Computed values

lithium vanadium diphosphate in P21, #4
functional: r2SCAN+U
Bader partial charge averaged over Li sites: 0.92 e
Bader partial charge averaged over V sites: 2.07 e
Bader partial charge averaged over P sites: 3.89 e
Bader partial charge averaged over O sites: -1.54 e

AgPdCl3 in C2/m, #12
functional: r2SCAN+rVV10
enthalpy of formation: -0.7 eV/atom

AuGe3Te4 in Amm2
functional: r2SCAN+rVV10
free-carrier plasma energy without interband screening: 4.90 eV
smallest principal value of unscreened ħω_p: 4.54 eV
lowest volume plasmon energy E_p: 16.81 eV
plasmonic FOM (−Re ε/Im ε) at 633 nm: 0.48
solar energy absorption of an opaque layer: 26 %
luminous transmittance of a 10 nm thick film: 11 %

Ti2Ni2PdPtAl2 in P-4m2, #115
functional: r2SCAN
V_zz at the Ti nucleus: 0.83 ×10²¹ V/m²
EFG asymmetry parameter η at the Ti site: 0.80
magnitude of e²qQ/h at the Ti site: 4.98 MHz
highest Ti NQR frequency: 0.994 MHz
V_zz at the Pd nucleus: -0.36 ×10²¹ V/m²
EFG asymmetry parameter η at the Pd site: 0.00

CaGeSe2 in P4/mmm, #123
functional: r2SCAN
electron density-of-states effective mass: 0.33 m_e
conduction band effective density of states N_c at 300 K: 4.8e+18 per cm³
energy difference between the first and second conduction bands: 0.07 eV
hole eff. mass: 0.092 m_e
effective hole mass for density of states calculations: 0.14 m_e
effective DOS N_v (T = 300 K): 1.3e+18 per cm³

InGe2NbO8 in I-4m2
functional: r2SCAN
In 5s orbital occupancy per atom: 0.5
occupied In 5s band centre relative to the VBM: -4.90 eV
In 5p orbital occupancy per atom: 0.7
occupied In 5p band centre relative to the VBM: -3.28 eV
Ge 4s orbital occupancy per atom: 0.5
occupied Ge 4s band centre relative to the VBM: -6.87 eV

Pd5Au6Bi in Immm
functional: r2SCAN
volume-normalized absorption cross section of a small nanosphere in water (400–700 nm): 20 μm²/μm³
volume-normalized absorption cross section of a small nanosphere in water (700–1350 nm): 4.0 μm²/μm³

NaNp2F9 in Pnma, #62
functional: r2SCAN
bulk modulus B: 79 GPa

C6H6CaCl2N2O in Pc
functional: HSE06
theoretical min. direct gap: 5.05 eV
theoretical E_g (with SOC): 4.79 eV

Pb3TcO6 in Cmc21, #36
functional: r2SCAN+rVV10
Bader partial charge averaged over Pb sites: 1.38 e
Bader partial charge averaged over Tc sites: 2.32 e
Bader partial charge averaged over O sites: -1.08 e

Nb5VRh2 in P-4m2, #115
functional: r2SCAN
Nb 4d orbital occupancy per atom: 4.2
Nb 4d-band center vs. E_F (occupied states): -2.28 eV
V 3d orbital occupancy per atom: 3.8
V 3d-band center vs. E_F (occupied states): -1.51 eV
Rh 4d orbital occupancy per atom: 8.1
Rh 4d-band center vs. E_F (occupied states): -3.27 eV

HoO(NO3) in Pcca, #54
functional: r2SCAN+rVV10
electron effective mass parallel to the layers: 8.6 m_e
electron density-of-states effective mass: 14 m_e
conduction band effective density of states N_c at 300 K: 1.4e+21 per cm³
energy difference between the first and second conduction bands: 0.00 eV
hole eff. mass: 2.3 m_e
in-plane hole effective mass: 1.6 m_e

GdRu2Si2 in I4/mmm, #139
functional: r2SCAN
magnetization M: 1.4 μB/atom
measured: saturation moment per atom = 1.4 μB (ThCr2Si2-type tetragonal, forced ferromagnetic, single crystal, 5 K, magnetization)

Pr3Sn5 in Cmcm, #63
functional: r2SCAN
Bader partial charge averaged over Pr sites: 1.34 e
Bader partial charge averaged over Sn sites: -0.80 e

Fe13Ir3 in Amm2, #38
functional: r2SCAN
enthalpy of formation: -0.1 eV/atom

Ba3CdNb2O9 in P-3m1
functional: r2SCAN shifted to the HSE06 gap
lowest photon energy with direct absorption coefficient α_dir ≥ 1 μm⁻¹: 4.72 eV
theoretical blueshift of the absorption onset from the bandgap: 0.23 eV
lowest photon energy with direct absorption coefficient α_dir ≥ 10 μm⁻¹: 4.91 eV
direct contribution to the absorption coefficient at 589 nm: 0.00 per μm
ideal PCE at 0.5 μm absorber thickness (direct transitions only): 0.0 %